DFT results

CdPO$_3$ [R3] / SevenNet-0+D3(BJ) (machine-learned potential) / elastic constant C11: 32.15 GPa / elastic constant C12: 26.03 GPa / elastic constant C13: 12.19 GPa / elastic constant C33: 32.86 GPa / elastic constant C44: 0.48 GPa
MgZnSSe(11$\bar{2}$0) surface [R3m], 6.0 Å film / PBEsol / theoretical smallest direct gap: 2.466 eV
tungsten dinitride(11$\bar{2}$0) surface [P$\bar{6}$m2], 5.8 Å film / r2SCAN / surface energy: 3.69 J/m²
ordered Sn$_{0.5}$Si$_{0.5}$ [I$\bar{4}$m2] / PBE / density of states within about 0.4 eV of the Fermi level: 0.405 states/eV per atom / energy of mixing from Sn and Si in the I41/amd structure: 193.2 meV/atom
LaLu$_5$Sc$_2$O$_{12}$ [Cm] / PBE / volume: 13.7 Å³ per atom
ferroelectric LiTaO3 [R3c], neutral Li vacancy, 40-atom cell, from the pure elements / SevenNet-0 (machine-learned potential) / formation energy: 4.31 eV
Ta$_2$VNb$_3$C$_6$ [C2/m] / PBEsol / density of states within about 0.4 eV of the Fermi level: 0.377 states/eV per atom / energy of mixing from TaNbC2 and VNbC2 in the C2/m structure: 9.202 meV/atom
Rh2CdGe3 [Fmm2] / SCAN / density of states within about 0.4 eV of the Fermi level: 0.433 states/eV per atom
ordered Hg$_{0.5}$Zn$_{0.5}$Te(11$\bar{2}$0) surface [R3m], 11.1 Å film / PBEsol+D3 (remark: doubtful: it includes the strain energy of another functional's geometry) / surface energy: 0.36 J/m²
SrPtAs(11$\bar{2}$0) surface [P6$_3$/mmc], 8.6 Å film / PBE / surface energy: 0.85 J/m²
MgCd$_2$S$_3$(010) surface [Imm2], 18.4 Å film / r2SCAN / mean distance to the nearest neighbour: 2.466 Å / distance between the film's outermost nuclei: 16.57 Å / shortest distance between two atoms: 2.421 Å
AgGaS2, (110) film, about 8 Å thick (on the ordered crystal's own axes), with Se for the outermost S / PBE / mean distance to the nearest neighbour: 2.370 Å / height between the outermost atoms: 7.512 Å / distance from a replaced site to the nearest atom of the rest of the film: 2.318 Å
PbSbAsO$_6$(11$\bar{2}$0) surface [P312], 5.1 Å film / LDA / electron affinity: 4.27 eV
In [Im-3m] / r2SCAN / volume: 26.6 Å³ per atom; vs experiment: In (I4/mmm): volume 26.02 Å³/atom (diffraction)
TiTaSi4 [F222] / optB88-vdW / density of states within about 0.4 eV of the Fermi level: 0.277 states/eV per atom
PdNiGeSi(100) surface [Pmn2$_1$], 7.0 Å film / PBE / mean distance to the nearest neighbour: 2.339 Å / distance between the film's outermost nuclei: 5.154 Å / shortest distance between two atoms: 2.267 Å